Computed values

* ordered RbI0.5Br0.5 (space group No. 123): GGA-PBE ρ 3.816 g/cm^3, average nearest-neighbor distance ⟨dNN⟩ 3.736 Å, lattice constant a 4.347 Å, c lattice constant 8.699 Å, average distance from the Rb site to its 14 nearest neighbors 4.016 Å
* alpha-WP2, +3% uniaxial strain along [001]: GGA-PBEsol lattice constant a 8.459 Å, b 3.127 Å, c lattice constant 7.675 Å, ρ 9.286 g/cm^3, average nearest-neighbor distance ⟨dNN⟩ 2.383 Å, shortest P–neighbor distance in the first coordination shell 2.192 Å; vs expt.: WP2 (alpha, monoclinic OsGe2-type, C2/m): a = 8.49, b = 3.162, c = 7.456 Å (single crystal, single-crystal X-ray diffraction, on the paper's own axes); unstrained WP2 (α, C2/m): density 9.3 g/cm³
* B3 TiC: GGA-PBE volume 13.2 A^3/atom; vs expt.: TiC (Fm-3m): volume 10.13 Å³/atom (diffraction)
* B1 AgCl, -3% biaxial strain in the (110) plane: RPBE energy relative to the unstrained structure 4.318 meV/atom, half-trace of the in-plane stress tensor (compression negative) -0.855 GPa
* ZrSi2-type HfSi2: GGA-PBEsol volume 15.9 A^3/atom; vs expt.: volume 16.23 Å³/atom (diffraction)
* In2Ga5As7 (space group P1), -1.2% biaxial strain in the (100) plane: r²SCAN volume 23.9 A^3/atom
* YScAlN3 (space group No. 107): optB88-vdW calculated E_gap 0.37 eV
* zinc blende Si0.5Ge0.5: GGA-PBE bulk modulus B0 74 GPa